Simulation summary

Al3Co2Sr (P6/mmm)
functional: r²SCAN+rVV10
remark: doubtful
density of electronic states g(E) within roughly 0.2 eV on either side of the Fermi level: 0.651 states/eV per atom

BaZn4GeSi2 (P4/mmm)
functional: r2SCAN
density of electronic states g(E) within roughly 0.2 eV on either side of the Fermi level: 0.202 states/eV per atom

Mo2VZr2 (R-3m)
functional: r2SCAN
density of electronic states g(E) within roughly 0.2 eV on either side of the Fermi level: 1.100 states/eV per atom

In3NAs2 (P3m1)
functional: SCAN
density of electronic states g(E) within roughly 0.2 eV on either side of the Fermi level: 0.112 states/eV per atom

Ba2Cu2CoO2S2 (I4/mmm), at 9 GPa
functional: EV93
density of electronic states g(E) within roughly 0.2 eV on either side of the Fermi level: 0.277 states/eV per atom
spin polarization around the Fermi energy: -63.11 %
maximum site-projected spin moment: 1.630 μB
measured: Ba2Cu2CoO2S2 (I4/mmm) at ambient pressure: ordered moment 4.45 μB (for Co, powder neutron diffraction)

In2AuSc3 (P4/mmm)
functional: PBEsol+SOC
density of electronic states g(E) within roughly 0.2 eV on either side of the Fermi level: 0.868 states/eV per atom

Ga2Ag4ZrSc (P-6m2), keeping the ScZrPd4Ga2 lattice
functional: HSEsol
density of electronic states g(E) within roughly 0.2 eV on either side of the Fermi level: 0.311 states/eV per atom

Ga2AuLa (R-3m)
functional: LAK
density of electronic states g(E) within roughly 0.2 eV on either side of the Fermi level: 0.407 states/eV per atom
average v_F: 6.364 10⁵ m/s

CoInSn4 (P4/mmm)
functional: PBEsol
density of electronic states g(E) within roughly 0.2 eV on either side of the Fermi level: 0.638 states/eV per atom
elastic constant C11: 72.26 GPa
elastic constant C12: 71.61 GPa
elastic constant C13: 50.76 GPa
elastic constant C33: 67.02 GPa
elastic constant C44: -14.68 GPa

PdNb (P4/nmm)
functional: PBEsol
density of electronic states g(E) within roughly 0.2 eV on either side of the Fermi level: 0.784 states/eV per atom
average v_F: 3.664 10⁵ m/s
elastic constant C11: 225.4 GPa
elastic constant C12: 247.8 GPa
elastic constant C13: 154.1 GPa
elastic constant C33: 296.6 GPa

MgAu2Al (P63/mmc)
functional: PBEsol
density of electronic states g(E) within roughly 0.2 eV on either side of the Fermi level: 0.211 states/eV per atom
Hill-averaged shear modulus G_H: 47.75 GPa
Young's modulus (Voigt–Reuss–Hill average): 125.6 GPa
elastic constant C11: 189.3 GPa
elastic constant C12: 89.70 GPa
elastic constant C13: 73.49 GPa

NiCuN (P4/nmm), at 12 GPa
functional: LDA
density of electronic states g(E) within roughly 0.2 eV on either side of the Fermi level: 0.506 states/eV per atom

Pd2Hf (I4/mmm)
functional: N12
density of electronic states g(E) within roughly 0.2 eV on either side of the Fermi level: 0.616 states/eV per atom
average v_F: 4.103 10⁵ m/s

Al3CuNi2 (Cmmm)
functional: HSE12s
density of electronic states g(E) within roughly 0.2 eV on either side of the Fermi level: 0.204 states/eV per atom

omega-phase Ti
functional: HSEsol
density of electronic states g(E) within roughly 0.2 eV on either side of the Fermi level: 0.483 states/eV per atom
average v_F: 2.444 10⁵ m/s

Ca3CoC4 (C2/m), +1% biaxial strain in the (100) plane
functional: LDA
density of electronic states g(E) within roughly 0.2 eV on either side of the Fermi level: 0.300 states/eV per atom
E_strain: 0.804 meV/atom
average in-plane normal stress (+ tensile, − compressive): 0.882 GPa

W5Ti3 (Cmmm)
functional: HISS
density of electronic states g(E) within roughly 0.2 eV on either side of the Fermi level: 0.949 states/eV per atom

HfP2 (P6/mmm)
functional: HISS
density of electronic states g(E) within roughly 0.2 eV on either side of the Fermi level: 0.458 states/eV per atom
average v_F: 9.548 10⁵ m/s

AlHf2C (R3m), keeping the Hf2GaC lattice
functional: r²SCAN+SOC
density of electronic states g(E) within roughly 0.2 eV on either side of the Fermi level: 0.255 states/eV per atom
average v_F: 6.006 10⁵ m/s

Ni2TaMg (Fm-3m)
functional: r2SCAN
density of electronic states g(E) within roughly 0.2 eV on either side of the Fermi level: 0.819 states/eV per atom
average v_F: 3.406 10⁵ m/s
Hill-averaged shear modulus G_H: 67.97 GPa
Young's modulus (Voigt–Reuss–Hill average): 179.9 GPa
elastic constant C11: 233.2 GPa
elastic constant C12: 138.6 GPa

CuNiBa2 (R3m), keeping the Ba2PtCu lattice
functional: rSCAN
density of electronic states g(E) within roughly 0.2 eV on either side of the Fermi level: 0.907 states/eV per atom
average v_F: 3.149 10⁵ m/s

SnZrTe4 (P3m1)
functional: r²SCAN+D3(BJ)
density of electronic states g(E) within roughly 0.2 eV on either side of the Fermi level: 0.248 states/eV per atom

Mo3NbCN (Imm2)
functional: rev-vdW-DF2
density of electronic states g(E) within roughly 0.2 eV on either side of the Fermi level: 0.415 states/eV per atom

TiGaAs (P4/nmm)
functional: HSE06
density of electronic states g(E) within roughly 0.2 eV on either side of the Fermi level: 0.549 states/eV per atom

SnCu2SiP4 (I-4)
functional: PBEsol
density of electronic states g(E) within roughly 0.2 eV on either side of the Fermi level: 0.479 states/eV per atom
Hill-averaged shear modulus G_H: 21.83 GPa
Young's modulus (Voigt–Reuss–Hill average): 60.69 GPa
elastic constant C11: 104.0 GPa
elastic constant C12: 90.48 GPa
elastic constant C13: 79.57 GPa

Ta2Ti2N3 (I4/mmm)
functional: HSE06
density of electronic states g(E) within roughly 0.2 eV on either side of the Fermi level: 0.384 states/eV per atom
Hill-averaged shear modulus G_H: 166.1 GPa
Young's modulus (Voigt–Reuss–Hill average): 421.1 GPa
elastic constant C11: 569.8 GPa
elastic constant C12: 143.3 GPa
elastic constant C13: 163.1 GPa

SnAuCu (I4/mmm), +0.5% (001) biaxial strain
functional: PBEsol
density of electronic states g(E) within roughly 0.2 eV on either side of the Fermi level: 0.294 states/eV per atom
E_strain: 0.380 meV/atom
average in-plane normal stress (+ tensile, − compressive): 0.547 GPa

VZrHfN3 (P3m1)
functional: LDA
remark: not the ground state; doubtful
density of electronic states g(E) within roughly 0.2 eV on either side of the Fermi level: 0.515 states/eV per atom

SnLa3 (Pm-3m)
functional: r2SCAN
density of electronic states g(E) within roughly 0.2 eV on either side of the Fermi level: 1.292 states/eV per atom
isotropically averaged Drude plasma energy: 4.223 eV
product of resistivity and electron mean free path, averaged over directions: 11.25 10⁻¹⁶ Ω m²

Nd3SiN (Pm-3m)
functional: PBEsol+U+SOC
density of electronic states g(E) within roughly 0.2 eV on either side of the Fermi level: 0.567 states/eV per atom
maximum site-projected spin moment: 2.916 μB
largest absolute orbital contribution to an atom's magnetic moment: 1.946 μB

ZrScN (P-6m2)
functional: PBEsol
density of electronic states g(E) within roughly 0.2 eV on either side of the Fermi level: 0.364 states/eV per atom
Hill-averaged shear modulus G_H: 68.63 GPa
Young's modulus (Voigt–Reuss–Hill average): 174.5 GPa
elastic constant C11: 293.6 GPa
elastic constant C12: 82.34 GPa
elastic constant C13: 45.31 GPa

PtCoSi (F-43m)
functional: r2SCAN
density of electronic states g(E) within roughly 0.2 eV on either side of the Fermi level: 0.441 states/eV per atom
average v_F: 6.605 10⁵ m/s
Hill-averaged shear modulus G_H: 83.01 GPa
Young's modulus (Voigt–Reuss–Hill average): 221.3 GPa
elastic constant C11: 384.0 GPa
elastic constant C12: 139.8 GPa